DFT results

hybrid DFT (HSE06) predicts that Pb2TeSe in Pmmm has a formation energy from the elements of -0.52 eV/atom.
N12 gives Ag5 Au6 Ge1 in Immm, No. 71 an average DOS within approximately ±0.4 eV of the Fermi level of 0.302 states/eV per atom.
DFT (PBEsol) gives Ag incorporated on the Cd sublattice in ordered Cd0.4Zn0.6O in Imm2, No. 44 (1 of 6 replaced) a computed energy gap between occupied and unoccupied states of 0.000 eV.
PET-MAD-S 1.6 (machine-learned potential) predicts that neutral antisite Pt on the Ta sublattice in Al3 Pt1 Ta2 in R-3m, No. 166 (24 atoms per supercell, pure elements as reference) has a formation energy E_f of 0.43 eV.
DFT (r2SCAN) gives the (010) surface of SrCa5Se6 in C2/m (6.3 Å film) an E_vac − E_VBM of 4.19 eV.
hybrid DFT (HSE06) predicts that H substituting for O in tetragonal LaVO4 in I41/amd (3.12% H) has a computed largest gap near E_F of 2.386 eV, a computed energy gap between occupied and unoccupied states of 2.386 eV, a net spin magnetization integrated over the cell of 1 Bohr magnetons and a highest spin moment of any atom of 0.749 Bohr magnetons. When LaVO4 (P21/c) is measured, the optical gap is 3.4 eV (roughly, from a Tauc plot that assumes an indirect gap, at room temperature, by diffuse reflectance, on a polycrystal).
DFT (PBEsol) gives the (10-10) surface plane of Mg3 Pd2 Pt1 Y3 in P-62m, No. 189 (12.6 Å thick layer) an average DOS within approximately ±0.2 eV of the Fermi level of 0.839 states/eV per atom.
PET-MAD-S 1.6 (machine-learned potential) gives Hf1 Mo4 Ti3 V6 in Cm, No. 8 a v_t (polycrystal) of 1.967 km s⁻¹ and an elastic Debye temperature θ_D of 267.2 K.
DFT (r2SCAN) gives the (100) surface plane of Fe3 Ni1 Pt2 in C2/m, No. 12 (12.8 Å thick layer) an E_surf of 1.53 J m-2.
HSE12 gives the (11-20) surface plane of Ba1 Ni2 Si1 in P6_3/mmc, No. 194 (10.0 Å thick layer) (remark: doubtful: it includes the strain energy of another functional's geometry) an E_surf of 1.00 J m-2.
DFT (r2SCAN) gives the (001) surface plane of B2 Gd1 Ru2 in Fddd, No. 70 (7.3 Å thick layer) an average DOS within approximately ±0.2 eV of the Fermi level of 0.331 states/eV per atom, a spin polarization near E_F of 7.47 % and a highest spin moment of any atom of 6.813 Bohr magnetons.
MACE-MPA-0 (machine-learned potential) gives the (101) surface of Ca3W2N6 in I4/mmm (3.8 Å film) an E_surf of 0.97 J m-2.
DFT (r2SCAN) gives W substituting for Ti (site 1 of 2) in gamma-Ti3O5 in C2/c (16.7% W) (remark: doubtful: a missing or small moment may come from starting with too little spin, or none) an average DOS within approximately ±0.4 eV of the Fermi level of 0.436 states/eV per atom.
DFT (r2SCAN) gives Ag incorporated on the Ta sublattice (3-fold site) in N1 Ta1 in P-62m, No. 189 (1 of 18 replaced) an average DOS within approximately ±0.4 eV of the Fermi level of 0.194 states/eV per atom.
DFT (r2SCAN) predicts that Ag1 Ca1 La1 Te3 in Cmcm, No. 63 has an elastic Debye temperature θ_D of 156.0 K.
hybrid DFT (HSE06) gives Ti incorporated on the Hf sublattice in Co1 Ge2 Hf1 in P4/nmm, No. 129 (1 of 8 replaced) an average DOS within approximately ±0.4 eV of the Fermi level of 0.317 states/eV per atom.